Calculated properties

According to r²SCAN, RbSrTiNbO6 in Cm has a volume of 12.9 Å³ per atom. At the PBE level, EuCrO3 in Pm-3m shows a maximum local magnetic moment of 6.45 Bohr magnetons, a net magnetization of 1.33 T, an absolute spin polarisation at the Fermi level of 54 % and a magnetic energy difference ΔE = E_other − E_FM (lowest-energy other order) of -74 meV per magnetic atom. At the r²SCAN level, TaCoB in Pnma shows a shear modulus μ of 175.3 GPa and a Young's modulus of 438 GPa. At the r²SCAN level, HfTi2Ni9 in R-3m shows a crystallographic density D_x of 9.41 g/cc, an E_compound − E_competing phases of 11 meV per atom, an atomisation energy per atom of 5.27 eV atom⁻¹ and a DOS(E_F) of 0.18 per eV per atom. According to r2SCAN+U, cubic strontium lutetium oxide in Fd3̄m, No. 227 has a volume of 15.8 Å³ per atom. According to r²SCAN, Li2Ca2Ta3O10 in I4/mmm has a crystallographic density D_x of 6.48 g/cc, an E_compound − E_competing phases of 53 meV per atom, an atomisation energy per atom of 6.54 eV atom⁻¹ and a DOS(E_F) of 0.15 per eV per atom. According to r²SCAN, hexagonal Ag2 Y1 in P6/mmm, No. 191 has a crystallographic density D_x of 7.67 g/cc, an atomisation energy per atom of 3.54 eV atom⁻¹ and a DOS(E_F) of 0.65 per eV per atom. At the r²SCAN level, orthorhombic Ca1 In3 Ni1 in Pnma, No. 62 shows a formation energy from the elements of -0.39 eV atom⁻¹. At the r²SCAN level, hexagonal Al1 Ga1 In2 O6 in P6̄m2, No. 187 shows a magnetic moment per atom of 0.00 μB/atom. At the PBE level, Hf7O4N6Cl2 in P-3m1 shows a crystallographic density D_x of 9.08 g/cc, an E_compound − E_competing phases of 126 meV per atom and an atomisation energy per atom of 6.99 eV atom⁻¹. At the r²SCAN level, orthorhombic Ni1 Ti1 V1 in Cmcm, No. 63 shows a formation energy from the elements of -0.22 eV atom⁻¹. At the r²SCAN level, NaScTiF6 in P-31c shows a volume of 13.6 Å³ per atom. At the r²SCAN level, trigonal ordered Sc₀.₅Ga₀.₅N in P3m1, No. 156 shows a formation energy from the elements of -1.23 eV atom⁻¹. At the r²SCAN level, SrV2O6 in C2/m shows a volume of 14.4 Å³ per atom. In experiments on SrV2O6 (Pnma), the volume is 12.49 Å³/atom (diffraction). At the r²SCAN level, tetragonal C1 N1 V2 in P4/mmm, No. 123 shows a crystallographic density D_x of 5.98 g/cc, an E_compound − E_competing phases of 116 meV per atom, an atomisation energy per atom of 6.30 eV atom⁻¹ and a DOS(E_F) of 0.61 per eV per atom. At the r²SCAN level, orthorhombic P2 V3 Zr1 in Pmn2₁, No. 31 (treated as non-magnetic) shows a volume of 13.9 Å³ per atom. At the DD-r2SCANH with spin-orbit coupling level, tetragonal Au1 Na1 O1 in I4/mmm, No. 139 shows a computed E_gap of 2.58 eV. At the r2SCAN+U fit to orders level, triclinic F5 Mn2 in P1̄, No. 2 shows a Weiss constant from a fit to ordered spin states of 226 K and a molecular-field Néel point (fit to ordered spin states) of 310 K. Measurements on F5 Mn2 (phase not stated) find a Curie-Weiss temperature of -45 K (magnetic susceptibility). According to r²SCAN, tetragonal Ir6 Mn6 Re1 in I4/mmm, No. 139 has a crystallographic density D_x of 15.37 g/cc, an E_compound − E_competing phases of 31 meV per atom, an atomisation energy per atom of 5.77 eV atom⁻¹ and a DOS(E_F) of 0.55 per eV per atom. According to r2SCAN+rVV10, tetragonal Pr1 Sb2 Zn1 in P4/nmm, No. 129 has a volume of 25.7 Å³ per atom. According to HSE06, hexagonal cesium iodide in P6₃/mmc, No. 194 has a formation energy from the elements of -1.68 eV atom⁻¹. In experiments on CsI (Pm-3m), the formation enthalpy is -337 kJ/mol, or -1.75 eV/atom (298 K). According to r2SCAN+U, MoP2O7 in P21 has a volume of 13.8 Å³ per atom. In experiments on MoP2O7 (Pa-3), the volume is 12.53 Å³/atom (diffraction). At the HSEsol level, monoclinic I4 Ra1 Sr1 in P2₁, No. 4 shows a volume of 45.0 Å³ per atom. At the r2SCAN+U level, monoclinic Ca3 Mn4 O11 Sc2 in C2/m, No. 12 shows a magnetic moment per atom of 0.00 μB/atom.